Simulation summary

[r2SCAN+rVV10] Ag3CuIn4Te8 (P-4), neutral Cu vacancy, Cu-rich: ΔE_f without atomic relaxation = 0.44 eV
[r2SCAN with HSE06 band edges] La2O2(SO4) (C2/c), F on O's site, site 8f at 0.25 0.49 0.62: unpaired electron number in the q = +1 state = 0.00, unpaired electron number in the q = 0 state = 1, unpaired electron number in the q = -1 state = 0.00
[r2SCAN+U] spinel nickel germanate: V/N = 10.0 Å^3/atom
[DFT-HSE06] Sr2Sn(OH)8 (P21/c), (001) surface, ending in half a plane of O4H2 over 2 H, from the bulk band edges: CBM depth below vacuum = 1.53 eV
[DFT-r2SCAN] Ni2Si (P-62m), (10-10) surface, ending in Ni over Si, Ni and Ni2Si: change in distance of the outermost Ni atoms from the slab midplane on relaxation = -0.09 Å
[r2SCAN with HSE06 band edges] NbLi4KO5 (P-1), N substitutional on O, site 2i at 0.42 0.71 0.87 (remark: further charges may be stable): free-to-bound emission linewidth at 300 K (electron capture in charge state 0) = 0.74 eV
[r2SCAN+rVV10 with HSE06 band edges] SnAg2BaSe4 (I222), Ag vacancy defect, in the growth that favours it most: midgap formation energy = -0.43 eV
[DFT-r2SCAN] BiOSe (103) surface (I4/mmm), outermost layer a half-occupied layer of Bi, subsurface OSe: work function φ = 5.13 eV
[r2SCAN+rVV10 with HSE06 band edges] 2H-SnS2 (P-3m1), Fe on Sn's site (remark: further charges may be stable): ε(+4/+1) − E_v = 0.29 eV, E_c − ε(+4/+1) = 2.03 eV, ε(+1/0) − E_v = 0.55 eV, E_c − ε(+1/0) = 1.77 eV, ε(0/−1) − E_v = 1.34 eV, E_c − ε(0/−1) = 0.98 eV
[DFT-r2SCAN] M-Nb2O5 (I4/mmm): V/N = 14.2 Å^3/atom [experiment: volume = 14.29 Å³/atom (diffraction)]
[r2SCAN+rVV10 with HSE06 band edges] BiCa2SrN (P4/mmm), Bi vacancy defect, in the growth that favours it most (remark: further charges may be stable): defect formation energy of the +1 charge state for E_F at the valence band edge = 0.11 eV, defect formation energy of the 0 charge state for E_F at the valence band edge = 0.93 eV
[DFT-r2SCAN] Ru2WMg (111) surface (Fm-3m), outermost layer a half-occupied layer of Mg, subsurface Ru: change in distance of the outermost Mg atoms from the slab midplane on relaxation = 0.14 Å
[DFT-r2SCAN] YSr2SbO6 (11-20) surface (R-3), outermost layer O, subsurface O and O, from the bulk band edges: CBM depth below vacuum = 1.67 eV
[DFT-HSE06] SrSi7P10 (P1), P self-interstitial (remark: further charges may be stable): ε(+3/+1) − E_v = 0.70 eV, E_c − ε(+3/+1) = 0.66 eV, ε(+1/0) − E_v = 1.34 eV, E_c − ε(+1/0) = 0.02 eV
[r2SCAN+rVV10] PbC2O4·2H2O (011) surface (Pnma), outermost layer H (out of OH), subsurface O (out of OH) and H: theoretical E_gap at the surface = 3.28 eV
[r2SCAN with HSE06 band edges] Cu2ZnSnSeS3 (P1), Sb on Sn's site: ε(+1/0) − E_v = 0.61 eV, E_c − ε(+1/0) = 0.55 eV, ε(0/−1) − E_v = 1.05 eV, E_c − ε(0/−1) = 0.10 eV